Computed values

Task: estimate the DFT-PBEsol result for rock-salt sodium fluoride (remark: without LO-TO splitting).
Answer: highest optical phonon frequency at Γ 245 1/cm
In the lab, it shows a highest zone-centre phonon of 250.5 cm⁻¹.

Task: estimate the DFT (LDA) result for Li$_2$PtAl [F-43m] (remark: without LO-TO splitting).
Answer: highest optical phonon frequency at Γ 454 1/cm

Q: What does DFT-PBE give for B1 rubidium bromide (under 4.5 GPa) (remark: without LO-TO splitting)?
A: The highest optical phonon frequency at Γ is 123 1/cm.
When RbBr (Fm-3m) is measured, the highest zone-centre phonon is 88 cm⁻¹ (film, far-infrared transmission).

Q: What does SevenNet-l3i5 (machine-learned potential) give for NbMo [Pm-3m] (remark: without LO-TO splitting)?
A: The highest optical phonon frequency at Γ is 170 1/cm.

Q: What does DFT-PBE give for rock-salt potassium bromide [Fm-3m] (remark: without LO-TO splitting)?
A: The highest optical phonon frequency at Γ is 101 1/cm.
Measurements on KBr (Fm-3m) find a highest zone-centre phonon of 115 cm⁻¹ (film, far-infrared transmission).

Task: estimate the DFT-PBEsol result for Ga$_2$AlN$_3$ [P3m1] (-1% isotropic strain within the (0001) plane) (remark: without LO-TO splitting).
Answer: highest optical phonon frequency at Γ 755 1/cm

Q: What does DFT-PBEsol give for LiGa$_2$Sn [Fm-3m] (remark: without LO-TO splitting)?
A: The highest optical phonon frequency at Γ is 199 1/cm.

Q: What does PET-OMat-S (machine-learned potential) give for NbTiCN [P3m1] (remark: without LO-TO splitting)?
A: The highest optical phonon frequency at Γ is 596 1/cm.

Task: estimate the DFT-PBEsol result for barium triselenide (BaSe$_3$) [P-42$_1$m] (remark: without LO-TO splitting).
Answer: highest optical phonon frequency at Γ 243 1/cm

Task: estimate the DFT-PBEsol result for rock-salt ScN [Fm-3m] (remark: without LO-TO splitting).
Answer: highest optical phonon frequency at Γ 305 1/cm
In the lab, ScN (Fm-3m) shows a highest zone-centre phonon of 340.7 cm⁻¹ (film, spectroscopic ellipsometry).

Q: What does DFT-PBEsol give for rhombohedral sodium azide (R-3m symmetry prior to optimization) (remark: without LO-TO splitting)?
A: The highest optical phonon frequency at Γ is 2213 1/cm.

Task: estimate the DFT-PBEsol result for NaInS$_2$ [R-3m] (remark: without LO-TO splitting).
Answer: highest optical phonon frequency at Γ 284 1/cm
When NaInS2 (rhombohedral layered, R-3m) is measured, the highest zone-centre phonon is 293 cm⁻¹ (film, 300 K, Raman).

Q: What does DFT-PBEsol give for strontiofluorite (strontium fluoride) (under 5 GPa) (remark: without LO-TO splitting)?
A: The highest optical phonon frequency at Γ is 313 1/cm.
As measured, SrF2 (fluorite, Fm-3m) at ambient pressure has a highest zone-centre phonon of 383 cm⁻¹ (300 K).

Task: estimate the DFT-PBEsol result for LiPt$_3$ [Pm-3m] (remark: without LO-TO splitting).
Answer: highest optical phonon frequency at Γ 386 1/cm

Q: What does DFT-PBEsol give for AlNbC$_2$ [P-6m2] (remark: without LO-TO splitting)?
A: The highest optical phonon frequency at Γ is 594 1/cm.

Q: What does PET-MAD-S 1.6 (machine-learned potential) give for CsCl-type RuGa (-1% isotropic strain within the (110) plane) (remark: without LO-TO splitting)?
A: The highest optical phonon frequency at Γ is 230 1/cm.

Q: What does DFT-PBE give for rock-salt tantalum carbide (remark: without LO-TO splitting)?
A: The highest optical phonon frequency at Γ is 539 1/cm.

Q: What does DFT-PBEsol give for Ir3Sn2S2 [R-3m] (remark: without LO-TO splitting)?
A: The highest optical phonon frequency at Γ is 440 1/cm.

Q: What does DFT-PBEsol give for CuAu-ordered Ga$_{0.5}$Al$_{0.5}$N [P-4m2] (remark: without LO-TO splitting)?
A: The highest optical phonon frequency at Γ is 687 1/cm.

Q: What does PET-OMAD-S (machine-learned potential) give for rock-salt cesium iodide (remark: without LO-TO splitting)?
A: The highest optical phonon frequency at Γ is 58 1/cm.
Measurements on CsI (Pm-3m) find a highest zone-centre phonon of 63.71 cm⁻¹ (measured phonon dispersion).

Task: estimate the PET-OMAD-S (machine-learned potential) result for scheelite-type zirconium germanate (remark: without LO-TO splitting).
Answer: highest optical phonon frequency at Γ 760 1/cm
Experimentally, ZrGeO4 (I41/a) has a highest zone-centre phonon of 802 cm⁻¹ (powder, Raman spectroscopy).

Task: estimate the PET-OMat-S (machine-learned potential) result for TaNbMoP$_3$ [P3m1] (remark: without LO-TO splitting).
Answer: highest optical phonon frequency at Γ 412 1/cm

Q: What does DFT-PBEsol give for NaCl-type lithium hydride (remark: without LO-TO splitting)?
A: The highest optical phonon frequency at Γ is 622 1/cm.
Experiment gives it a highest zone-centre phonon of 592.4 cm⁻¹.

Q: What does GFN1-xTB (tight binding) give for aluminum arsenide (AlAs) (uniaxial strain ∥ [001]: +3%) (remark: without LO-TO splitting)?
A: The highest optical phonon frequency at Γ is 334 1/cm.
As measured, unstrained AlAs (zinc blende, F-43m) has a highest zone-centre phonon of 363 cm⁻¹ (Raman).